Computed values

## In4CSeS [Imma]
PBEsol results
computed bandgap energy: 0.00 eV

## VPtS3Se [Pm]
rev-vdW-DF2 results
near-Fermi-level density of states (DOS, window half-width ≈ 0.2 eV): 0.328 states/eV per atom
spin polarization near the Fermi level: 59.38 %
maximum site-projected spin moment: 0.991 Bohr magnetons

## TaPt2S2Se4 [P3m1], +1% uniaxial deformation along [11-20]
r²SCAN+D3(BJ) results
avg. transverse strain εT: -0.390 %

## CrAlF6 [P4/mmm], ordered, space group P4/mmm, 33% unlike pairs
LDA results
remark: doubtful: it includes the strain energy of another functional's geometry
ΔE vs. Fm-3m order: 17.32 meV per atom

## Hg5ZnSe5Te [P3], +3% biaxial strain in (0001), no Poisson relaxation
r2SCAN results
mean nearest-neighbor separation: 2.658 Å
shortest Zn nearest-neighbour distance: 2.525 Å
maximum first-shell bond length around zinc: 2.540 Å

## Ta2Rh3 [I4/mmm]
PET-OMat-S (machine-learned potential) results
lowest q = 0 optical phonon frequency ν_opt (minus sign if imaginary): 81.49 cm^-1

## Zr2TiRh3 [Immm]
PBEsol results
formation enthalpy: -0.81 eV/atom

## Cd7Se5Te2 [R3m]
PET-OMAD-S (machine-learned potential) results
elastic stiffness coefficient c44: 11.83 GPa
polycrystalline Poisson's ratio ν (Hill average): 0.365
vL (polycrystal): 3.397 km s⁻¹
aggregate shear-wave velocity VS: 1.565 km s⁻¹
elastic Debye temperature θD: 169.3 K

## Gd2Ag2In [P4/mbm]
HSEsol results
remark: without LO-TO splitting
highest Γ-point phonon frequency: 166 cm^-1

## TiNb3W3Al [R3]
r2SCAN results
atomic volume: 16.6 A^3/atom

## InScN2 [P-6m2]
N12 results
atomic volume: 13.8 A^3/atom

## Cu2CdGeS4 [Pmn21], at 12 GPa
HSE06 results
computed bandgap energy: 2.25 eV
lab value: Cu2CdGeS4 (Pmn21) at ambient pressure: band gap 2.04 eV (powder, external quantum efficiency edge)

## BaCa2Zn2CdSn [R3m]
HSE06 results
lowest q = 0 optical phonon frequency ν_opt (minus sign if imaginary): 29.89 cm^-1

## CBrN [Imm2]
PET-MAD-S 1.6+D3(BJ) (machine-learned potential) results
remark: without LO-TO splitting
highest Γ-point phonon frequency: 2179 cm^-1
lab value: CBrN (Pmmn): highest zone-centre phonon 2190 cm⁻¹ (polycrystal, 78 K, Raman)

## IrPtCo6Si4 [Pm], +1% biaxial strain in the (001) plane, other dimensions held
PBEsol results
computed bandgap energy: 0.00 eV

## FeCo [R-3m]
PBEsol results
formation enthalpy: 0.08 eV/atom

## MgCdS2 [P3m1], +2% biaxial strain in the (10-10) plane
r2SCAN results
atomic volume: 24.5 A^3/atom

## CoNi5 [P4/mmm], +1% biaxial strain in the (001) plane
PET-OMat-S (machine-learned potential) results
atomic volume: 10.9 A^3/atom

## MnGaSn [I4/mmm], magnetic ordering: ferromagnetic
PBEsol results
near-Fermi-level density of states (DOS, window half-width ≈ 0.4 eV): 0.608 states/eV per atom
spin polarization near the Fermi level: -9.98 %
maximum site-projected spin moment: 2.205 Bohr magnetons

## Sn3Si2GeN8 [Cm], at 10 GPa
HSE06 results
computed bandgap energy: 2.70 eV

## γ-trititanium pentoxide, -2.4% uniaxial deformation along [100]
GFN1-xTB (tight binding) results
near-Fermi-level density of states (DOS, window half-width ≈ 0.4 eV): 1.371 states/eV per atom
strain energy: 2.812 meV per atom
σ (uniaxial, tension positive): -3.993 GPa

## Sc3GaAl4N8 [Cm], +2% biaxial strain in the (010) plane, other dimensions held
HSE06 results
computed min. direct gap: 4.307 eV
strain energy: 11.44 meV per atom
half-trace of the in-plane stress tensor (compression negative): 7.580 GPa

## SnSi2O6 [C222], +1.2% (001) biaxial strain
PBEsol results
me*: 0.62 m₀

## Sr2La2CoW2O12 [R-3m]
r2SCAN results
unit cell dimension a: 5.581 Å
lattice parameter c: 26.82 Å
mass per unit volume: 7.380 g cm⁻³
mean nearest-neighbor separation: 2.070 Å